{"compound": "rock-salt ZrC", "system": "[110] axis strained uniaxially by -1.5%", "method": "PBEsol", "total EPC strength λ": 0.170, "electron mean free path at room temperature [nm]": 22.85}
{"compound": "Mg3 O4 Sr1", "space_group": "Pm-3m, No. 221", "method": "PBE+D3(BJ)", "polycrystalline shear modulus in the Voigt-Reuss-Hill approximation [GPa]": 90.42, "VRH Young's modulus [GPa]": 219.4, "VRH Poisson's ratio": 0.213, "polycrystalline longitudinal sound velocity [km/s]": 7.962, "transverse elastic wave velocity in the polycrystal [km/s]": 4.805, "Debye temperature (elastic) [K]": 692.8}
{"compound": "Ga2InN3", "space_group": "I-4m2", "method": "PET-OMAD-S (machine-learned potential)", "orientation-averaged phonon thermal conductivity at room temperature [W/(m K)]": 75.60, "κph(300 K) perpendicular to the c axis [W/(m K)]": 87.57, "average κL at room temperature (isotopically pure) [W/(m K)]": 82.57}
{"compound": "W3Re2", "space_group": "R-3m", "method": "PBEsol", "enthalpy of formation [eV atom⁻¹]": 0.1}
{"compound": "alpha-Zr2N2S", "system": "P = 4 GPa", "method": "B3LYP", "computed band gap Eg [eV]": 1.9, "experimental value": "Zr2N2S (P63/mmc): optical gap 2.9 eV (film, nanostructure, 99 nm, ellipsometry)"}
{"compound": "Li2 N2 Si1", "space_group": "I4/mmm, No. 139", "system": "constrained to the Li2CN2 lattice", "method": "optB86b-vdW", "hole effective mass (harmonic mean over directions) [mₑ]": 1.394}
{"compound": "Cu1 Ga1 Ni1", "space_group": "P3m1, No. 156", "method": "PBEsol", "elastic stiffness coefficient c13 [GPa]": 109.5, "elastic stiffness coefficient c33 [GPa]": 281.7, "elastic stiffness coefficient c44 [GPa]": 49.27, "direction-averaged Drude plasma frequency [eV]": 5.893, "basal-plane Drude plasma energy ħω_p [eV]": 5.540, "unscreened plasma frequency along c [eV]": 6.541}
{"compound": "Nb6 Sb1 Sn1", "space_group": "Pm-3, No. 200", "method": "PET-OMAD-S (machine-learned potential)", "V/N [Å³/atom]": 18}